β-cristobalite SiO<sub>2</sub> (I-42d), (110) biaxial strain, ε = -4.5% | DFT (PBEsol) | bulk modulus B<sub>0</sub>: 29 GPa; vs experiment: unstrained SiO2 (amorphous, fused silica): bulk modulus = 36.6 GPa
Mo2Al3 (I4/mmm) | DFT (PBEsol) | lowest q = 0 optical phonon frequency ν<sub>opt</sub> (minus sign if imaginary): 139.3 cm^-1
half-Heusler SnInLi | DFT (PBEsol) | density of states N(E) averaged over approximately E<sub>F</sub> ± 0.2 eV: 0.067 states/eV per atom | isotropic shear modulus μ (Hill approximation): 23.00 GPa | Young's modulus E in the Hill approximation: 57.69 GPa | single-crystal elastic constant C11: 62.50 GPa | single-crystal elastic constant C12: 27.50 GPa | single-crystal elastic constant C44: 27.61 GPa
YNaS<sub>2</sub> (R-3m) | PET-OMAD-S (machine-learned potential) (remark: without LO-TO splitting) | highest optical phonon frequency at Γ: 273 cm^-1; vs experiment: highest zone-centre phonon = 279 cm⁻¹ (powder, Raman)
ZnBeSeTe (R3m), uniaxially strained by +3% along [0001], zero transverse strain | MACE-MPA-0 (machine-learned potential) | strain-induced change in total energy: 7.838 meV atom⁻¹ | axial stress under uniaxial loading (tensile positive): 3.497 GPa
face-centered cubic Al, ε_[001] = +2%, uniaxial | MEAM (force field) | mean atomic volume: 16.6 A^3/atom; vs experiment: unstrained Al (Fm-3m): volume = 16.41 Å³/atom (diffraction)
TiSiC<sub>2</sub> (R3m), (0001) biaxial strain, ε = +2% | DFT (PBEsol) | strain-induced change in total energy: 10.51 meV atom⁻¹ | mean in-plane normal stress in the tension-positive convention: 7.485 GPa
InAlP<sub>2</sub> (P-4m2) | GFN1-xTB (tight binding) | mean atomic volume: 23.8 A^3/atom
defect chalcopyrite Ga<sub>2</sub>HgSe<sub>4</sub> | DFT (PBEsol) | single-crystal elastic constant C13: 30.57 GPa | single-crystal elastic constant C33: 54.57 GPa | single-crystal elastic constant C44: 29.53 GPa | ν<sub>H</sub>: 0.266 | polycrystalline P-wave velocity: 3.217 km/s | speed of sound (shear waves, polycrystal): 1.816 km/s
AsGaN<sub>2</sub> (P-4m2) | DFT (PBEsol) | density of states N(E) averaged over approximately E<sub>F</sub> ± 0.2 eV: 0.229 states/eV per atom
NbAsP (Cm) | DFT (LDA) (remark: doubtful: it includes the strain energy of another functional's geometry) | E<sub>form</sub>: -0.69 eV atom⁻¹
C15 Mo<sub>2</sub>Zr (Fd-3m), at p = 2.5 GPa | DFT (PBEsol) | mean atomic volume: 17.6 A^3/atom; vs experiment: Mo2Zr (Fd-3m) at ambient pressure: volume = 18.36 Å³/atom (diffraction)